With DFT (PBEsol), we obtain for β-Si3N4 in P6_3/m (-1.2% biaxial strain in the (0001) plane) an ε_s of 8.2. In experiments on unstrained Si3N4 (β, P63/m), the static permittivity is 7.9 (ceramic, 298 K).
Calculations on MgZn2O3 in P-3m1 (at 9 GPa) with DFT (PBE) yield an ε_s of 16.6.
With DFT (PBEsol), we obtain for B5P3As2 in R3m (+1.5% uniaxial strain along [0001]) an ε_s of 9.7.
With DFT (PBEsol), we obtain for Zr3TiO8 in I-42m an ε_s of 42.9.
Calculations on Ga2CS in P3m1 (on the lattice of Al2CS) with DFT-LDA yield an ε_s of 12.3.
Calculations on ScInAlN3 in P3m1 (-1% biaxial strain in the (0001) plane) with DFT (PBEsol) yield an ε_s of 31.8.
With DFT (PBEsol), we obtain for zinc-blende GaN in F-43m an ε_s of 10.6. Experimentally, it has a static permittivity of 9.4 (zincblende, 300 K).
Calculations on zinc-blende ScN in F-43m with DFT (PBE) yield an ε_s of 13.4. In experiments on ScN (Fm-3m), the static permittivity is 29.5 (film, spectroscopic ellipsometry).
With DFT-LDA, we obtain for tetragonal SiS2 in I-42d (+1.5% biaxial strain in the (001) plane, other dimensions held) an ε_s of 8.0.
With DFT (PBEsol), we obtain for GaAlP2 in P-4m2 (+1.5% uniaxial strain along [100]) an ε_s of 11.7.
Calculations on cubic perovskite RbZnF3 in Pm-3m (+2% biaxial strain in the (110) plane, other dimensions held) with DFT (PBEsol) yield an ε_s of 9.5.
Calculations on tetragonal perovskite SrHfO3 (+2.25% uniaxial strain along [100], other dimensions held) with DFT (PBE) yield an ε_s of 53.6. In the lab, unstrained SrHfO3 (Pnma) shows a static permittivity of 19 (approximate value).
Calculations on magnesite (MgCO3) in R-3c (+3% biaxial strain in the (0001) plane) with DFT (PBE) yield an ε_s of 8.0. Experimentally, unstrained MgCO3 (R-3c) has a static permittivity of 8.1 (291 K, at 200 kHz).
With DFT (PBEsol), we obtain for zinc-blende AlP in F-43m (at 3 GPa) an ε_s of 10.3. As measured, AlP (zincblende, F-43m) at ambient pressure has a static permittivity of 9.8 (298 K).
Calculations on GaP in R-3m (at 8 GPa) with DFT-LDA yield an ε_s of 12.8. In experiments on GaP (zincblende, F-43m) at ambient pressure, the static permittivity is 11.1 (300 K).
With PBE+D3(BJ), we obtain for Sb2SSeTe in R3m (remark: doubtful) an ε_s of 119.4.
With DFT (PBE), we obtain for ZnTe in F-43m (-1.5% uniaxial strain along [110]) (remark: doubtful) an ε_s of 11.9. Experiment gives unstrained ZnTe (zincblende, F-43m) a static permittivity of 10.1 (single crystal).
With DFT (PBE), we obtain for NaCl-type NaBr (at 4 GPa) an ε_s of 5.3. Experiment gives NaBr (Fm-3m) at ambient pressure a static permittivity of 6.4.
With DFT-LDA, we obtain for BaSe in Fm-3m (on the lattice of SrSe) an ε_s of 12.3. Experimentally, unstrained BaSe (Fm-3m) has a static permittivity of 10.7.
With DFT (PBE), we obtain for 4H-SiC in P63mc (+3.6% biaxial strain in the (0001) plane, other dimensions held) an ε_s of 11.0. When unstrained SiC (4H, P63mc) is measured, the static permittivity is 9.66 (300 K).
Calculations on GaInO3 in R32 with DFT (PBEsol) yield an ε_s of 14.6.
Calculations on Zn4SeTe3 in P3m1 with DFT (PBE) (remark: doubtful) yield an ε_s of 11.9.
With PBEsol+D3(BJ)-ATM, we obtain for alpha-MgH2 in P42/mnm an ε_s of 10.8.
With PBEsol+D3(BJ)-ATM, we obtain for ThO2 in Fm-3m (+1% biaxial strain in the (001) plane) an ε_s of 20.2. Experiment gives unstrained ThO2 (Fm-3m) a static permittivity of 18.9 (298 K).
Calculations on ZrCl4 in P2/c (+2.4% biaxial strain in the (010) plane) with PBE+D3(BJ) yield an ε_s of 6.0.
With DFT (PBEsol), we obtain for BaSrTi2O6 in R3m (-2% biaxial strain in the (0001) plane) (remark: doubtful) an ε_s of 177.5. Experimentally, unstrained Ba0.5Sr0.5TiO3 (alloy, Pm-3m) has a static permittivity of 1994 (ceramic, 298 K, at 100 MHz).
Calculations on MoSeTe in P63mc with PBE+D3(BJ) (remark: doubtful) yield an ε_s of 17.6.
Calculations on RbAu in Pm-3m (+2.25% biaxial strain in the (001) plane) with DFT (PBE) yield an ε_s of 10.4.
Calculations on SrBiO2I in Cmcm with r2SCAN+D4 yield an ε_s of 12.4.
With DFT (PBEsol), we obtain for BiSbO4 in Cmmm an ε_s of 21.9. Measurements on BiSbO4 (C2/c) find a static permittivity of 20.1 (powder, dielectric measurement at 1 MHz).
Calculations on Sc3InGa2N6 in P3m1 (-1.2% biaxial strain in the (0001) plane) with r2SCAN meta-GGA yield an ε_s of 39.7.
Calculations on MgGeN2 in R-3m (+1% biaxial strain in the (0001) plane) with DFT (PBEsol) yield an ε_s of 23.8.